crystal & symmetry & system & measured & functional & band gap by G0W0 from r2SCAN [eV] & least direct gap within one spin by G0W0 from r2SCAN [eV] & splitting of the conduction edge between the spins by G0W0 from r2SCAN [eV] & splitting of the valence edge between the spins by G0W0 from r2SCAN [eV] \\
\hline
orthorhombic CrVO4 & Cmcm & start: r²SCAN & band gap = 2.62 eV (orthorhombic CrVO4-type (phase III), powder, 300 K, optical absorption) & G₀W₀@r2SCAN & 3.33 & 3.51 & 0.00 & 0.00 \\
tetragonal Mn₂O₄Zn & I4₁/amd & start: r²SCAN & band gap = 1.7 eV (spinel, p-type) & G₀W₀@r2SCAN & 2.55 & 2.64 & 0.00 & 0.00 \\
double perovskite CuO₆Sr₂Te & - & start: r²SCAN & - & G₀W₀@r2SCAN & 2.47 & 2.72 & 0.00 & 0.00 \\